Computed values

r2SCAN+rVV10 predicts that the (0001) MnTa$_3$S$_6$ surface (P6$_3$22) has a surface energy of 0.80 J/m². r2SCAN+rVV10 predicts that the (20-23) ordered Ge$_{0.25}$Si$_{0.75}$C surface (P6$_3$mc) (remark: may be polar) has a surface energy of 3.62 J/m². r²SCAN predicts that the (1 0 1) Ba$_2$Si$_5$N$_8$ surface (Pmn2$_1$) (remark: may be polar) has a surface energy of 1.97 J/m². HSE predicts that Gd$_3$ScO$_6$ (Cmc2$_1$) has a theoretical band gap of 5.23 eV. r²SCAN predicts that Y3Pt4 (R-3) has a formation enthalpy of -1.30 eV atom⁻¹. r²SCAN gives CaTh(AsO$_4$)(PO$_4$) (I-4m2) a net magnetization of 0.00 μB/atom. r2SCAN+rVV10 predicts that MgAl2MoTe2S4 (R3m) has a mass per unit volume of 4.16 g/cm^3, an energy relative to competing phases of 37 meV per atom and a cohesive energy of 4.29 eV atom⁻¹. HSE predicts that LaMn$_3$(IO$_3$)(SeO$_3$)$_7$ (P1) (remark: the magnetic order is undecided) has a maximum local magnetic moment of 2.59 μB, a magnetization of 0.06 T and a magnetic energy difference ΔE = E$_{other}$ − E$_{FM}$ (lowest-energy other order) of -1 meV per magnetic atom. HSEsol predicts that Na2LiGe3SeS5 (P-1) has a formation enthalpy of -0.77 eV atom⁻¹. r²SCAN predicts that Mn2Fe (I4/mmm) has a maximum local magnetic moment of 3.52 μB, a magnetization of 0.00 T and an abs(P(E$_F$)) of 0.00 %. r2SCAN+rVV10 predicts that NaScMgB$_3$ (P-3m1) has a net magnetization of 0.00 μB/atom. r2SCAN+rVV10 predicts that Li2Te (Pnma) has a mass per unit volume of 3.70 g/cm^3, an energy relative to competing phases of 43 meV per atom and a cohesive energy of 3.05 eV atom⁻¹. When Li2Te (Fm-3m) is measured, the cohesive energy is 2.97 eV per atom (heats of formation). When Li2Te (fluorite, Fm-3m) is measured, the density is 3.39 g/cm³ (X-ray). r²SCAN gives the (0 1 0) perovskite YScO$_3$ surface a surface energy of 1.43 J/m². r²SCAN gives neutral V(Tb) in As4Au2Ca3Tb (No. 166) (remark: 4f moments left out) a change in total cell magnetization due to one vacancy of 0.00 μB. r2SCAN+rVV10 gives the (210) surface of half-Heusler ZrNiGe (F-43m) (no spin) a surface energy of 2.61 J/m². r²SCAN gives LaY(BO$_3$)$_2$ (P1) a volume per atom of 11.8 Å³/atom. r²SCAN gives HfPt (P6$_3$/mmc) a volume per atom of 20.2 Å³/atom. In experiments on HfPt (Pm-3m), the volume is 16.85 Å³/atom (diffraction). r2SCAN+rVV10 predicts that Ra$_2$Ba$_2$O(O$_2$)$_3$ (Pmma) has a modulus of rigidity of 37 GPa and a modulus of elasticity of 94 GPa. HSE predicts that Gd$_2$Th$_2$UO$_{10}$ (C2/m) has a theoretical band gap of 3.41 eV. HSE gives CdBeS$_2$ (Pna2$_1$) a theoretical direct band gap of 3.63 eV. r2SCAN+rVV10 predicts that LaHfTaO$_6$ (Pna2$_1$) has a theoretical band gap of 4.62 eV. r²SCAN predicts that the (0001) ZrMnGe surface (P-62m) has a surface energy of 2.04 J/m². r2SCAN+U+rVV10 predicts that V2TeO8 (P-3) has an exfoliation energy per unit area of 19.9 meV/Å^2 and an exfoliation energy without dispersion correction of 8.2 meV/Å^2. HSE gives Rb$_6$In$_2$NHS$_5$ (P1) a theoretical band gap of 3.10 eV.